Calculated properties

CaMn$_2$Sb$_2$ (P-3m1) by BLYP => average volume per atom 27.3 A^3/atom
SrMg$_2$N$_2$ (P4mm), -1% uniaxial strain along [100] by SevenNet-l3i5 (machine-learned potential) => average volume per atom 16.7 A^3/atom
In3GaTe2Se2 (F222), at 3 GPa by PET-OMat-S (machine-learned potential) => average volume per atom 27.2 A^3/atom
RhP$_4$ (Immm) by DFT-LDA => average volume per atom 14.6 A^3/atom
Dy$_4$Ni$_4$Ge$_5$As$_2$ (I4/mmm) by DFT (PBE) => average volume per atom 17.4 A^3/atom
AlB2-type TiB2 (P6/mmm) by DFT (r2SCAN) => average volume per atom 8.5 A^3/atom; vs lab value: volume 8.55 Å³/atom (diffraction)
HfTaN (Pm), Pm order with 42% unlike pairs by MACE-MPA-0 (machine-learned potential) => average volume per atom 14.4 A^3/atom
Cs$_4$Si$_3$Se$_3$ (Fmm2) by DFT (PBEsol) => average volume per atom 36.5 A^3/atom
BC2N (P2221) by DFT (PBE) => average volume per atom 5.9 A^3/atom
Na$_2$LiInP$_2$ (P-4m2) by MS2 => average volume per atom 20.3 A^3/atom
Cd$_3$Zn$_3$SSe$_5$ (P3m1) by Stillinger-Weber (force field) => average volume per atom 24.6 A^3/atom
NbWSe$_4$ (P-6m2) by PBE+D3(BJ) => average volume per atom 20.4 A^3/atom
Co4SiGe3 (R3) by MACE-MPA-0 (machine-learned potential) => average volume per atom 12.0 A^3/atom
Cd$_3$ZnSe$_4$ (P3m1), -0.75% biaxial strain in the (0001) plane by MACE-MPA-0 (machine-learned potential) => average volume per atom 28.3 A^3/atom
La$_2$ScAlO$_6$ (P4/mmm) by PET-OMAD-S (machine-learned potential) => average volume per atom 12.2 A^3/atom
MoPdGe (P4/nmm) by rev-vdW-DF2 => average volume per atom 16.3 A^3/atom